Computed values

NaCl-type GaTe by LDA => volume 24 Å³ per atom [experiment: GaTe (C2/m): volume = 29.94 Å³/atom (diffraction)]
Cl2 Li1 Rb1 (P4/nmm), +1.6% uniaxial deformation along [001] by PBEsol => volume 26 Å³ per atom
C2 V2 Zr1 (Immm), same cell size and shape as TiV2C2 by HSE06 => calculated band gap 0.0 eV
C2 Mo1 Si1 (P3m1) by r²SCAN => volume 11 Å³ per atom
CoIn2 (I4/mcm) by PET-OMat-S (machine-learned potential) => formation energy 0.0 eV per atom
orthorhombic SrCuO2, (010) in-plane biaxial strain of -1% by PBEsol => lowest optical phonon at the zone centre (negative if imaginary) 81.82 cm⁻¹
Ag1 Al1 Zr6 (P4/mmm) by r²SCAN => volume 21 Å³ per atom
Ag2 Cu1 Sb1 Te4 (I-42m) by rMS-RPBEl (remark: doubtful: it includes the strain energy of another functional's geometry) => formation energy 0.0 eV per atom
BaLi2HfSe3S (Cm) by HSE06 => mean electron effective mass 0.73 electron masses
Au3 Cu5 (Cmmm) by r²SCAN => longest distance from Cu to its first shell of neighbours 2.767 Å
Al1 Lu1 O3 (P21/m) by HSE06 => calculated smallest direct gap 6.064 eV
Ca2LaCu (P4mm) by r²SCAN => resistivity at 300 K 123 μΩ cm
Ga1 Hf2 Ti1 (P4/mmm) by PBEsol => volume 18 Å³ per atom
Cu3AgGe2S4Te2 (P1) by SG4 => calculated band gap 0.2 eV
Co4 Pt1 (Immm) by EAM (force field) => volume 12 Å³ per atom
B-V2O5 (C2/c) by PBE0 => calculated band gap 3.5 eV [experiment: V2O5 (Pmmn): band gap = 2.3 eV]